DFT results

WMo2ReS8 (space group Cm), -3% uniaxial strain along [010] / PBE+D3(BJ) / V/N 16.9 Å³/atom
rhombohedral Ni4GeSi3 (space group R3), -1% biaxial strain in the (0001) plane / GGA-PBEsol / V/N 11.5 Å³/atom
monoclinic HfTiO4 (space group Pc) / SevenNet-0+D3(BJ) (machine-learned potential) / V/N 10.8 Å³/atom
hexagonal Li2CO3 (space group P63/m) / PET-OMat-S (machine-learned potential) / V/N 9.3 Å³/atom; vs measured: Li2CO3 (C2/c): volume = 9.74 Å³/atom (diffraction)
monoclinic TaCr3VN5 (space group Cm), +2.4% uniaxial strain along [010] / GGA-PBEsol / V/N 8.7 Å³/atom
orthorhombic BaCl2 (space group Pnma), +0.75% biaxial strain in the (100) plane / PET-OMat-S (machine-learned potential) / V/N 31.0 Å³/atom; vs measured: unstrained BaCl2 (Pnma): volume = 29.24 Å³/atom (diffraction)
orthorhombic TaNb3P4 (space group Pmm2) / GGA-PBE / V/N 16.0 Å³/atom
beta-Mo2N, +2.4% biaxial strain in the (001) plane / CHGNet 0.3.0 (machine-learned potential) / V/N 12.3 Å³/atom; vs measured: unstrained Mo2N (I41/amd): volume = 11.76 Å³/atom (diffraction)
tetragonal Pb2TiSnO6 (space group I4mm) / GGA-PBE / V/N 14.9 Å³/atom
rhombohedral Si5CGe4 (space group R3m) / MACE-MPA-0 (machine-learned potential) / V/N 19.6 Å³/atom
rhombohedral MgZnO2 (space group R-3m) / revPBE+D3(BJ) / V/N 9.6 Å³/atom
rhombohedral SnGeSi8C10 (space group R3m) / GGA-PBEsol / V/N 11.0 Å³/atom